Simulation summary

Measurements on RbAu (Pm-3m) find a volume of 34.41 Å³/atom (293 K, diffraction). DFT (PBE) gives RbAu (Fm-3m) a volume of 45.3 Å³/atom.
DFT (r2SCAN) predicts that F8 Hf1 Hg1 Na2 (P222) has a volume of 13.0 Å³/atom.
DFT (r2SCAN) predicts that Ni2 Sn1 Y2 (P4/mbm) (spin-restricted) has a volume of 19.8 Å³/atom.
In experiments on ThMg2 (Fd-3m), the volume is 26.23 Å³/atom (diffraction). DFT (r2SCAN) predicts that C15 ThMg₂ has a volume of 26.1 Å³/atom.
r2SCAN+U gives Cu1 La3 Mn4 O12 (R32) a volume of 11.3 Å³/atom.
hybrid DFT (HSE06) gives F1 Li4 Mn1 O4 (I4̄) a volume of 10.3 Å³/atom.
DFT (r2SCAN) gives Au1 Ge2 Ni1 (P3̄m1) a volume of 16.2 Å³/atom.
DFT (r2SCAN) gives CsF4 (I-42d) a volume of 20.2 Å³/atom.
When CeTi2O6 (C2/c) is measured, the volume is 12.28 Å³/atom (diffraction). r2SCAN+U gives CeTi2O6 (C2/m) a volume of 12.5 Å³/atom.
r2SCAN+rVV10 predicts that Mn2NiN (I4/mmm) has a volume of 10.9 Å³/atom.
DFT (PBE) gives Cl2 Cs1 Cu1 (P6̄m2) a volume of 47.5 Å³/atom.
DFT (PBE) gives CoWOF6 (Imm2) a volume of 14.7 Å³/atom.
DFT (r2SCAN) predicts that Pd4 Pr1 Zn2 (I4/mmm) has a volume of 17.0 Å³/atom.
DFT (r2SCAN) predicts that Cu1 Hf1 Sn1 (P6₃/mmc) has a volume of 18.5 Å³/atom.
r2SCAN+rVV10 gives Cu1 Pd1 Pt1 Zn1 (I4/mmm) a volume of 13.4 Å³/atom.
Measurements on NaSrAs (P-62m) find a volume of 27.04 Å³/atom (diffraction). DFT (r2SCAN) predicts that NaSrAs (P-62m) has a volume of 27.1 Å³/atom.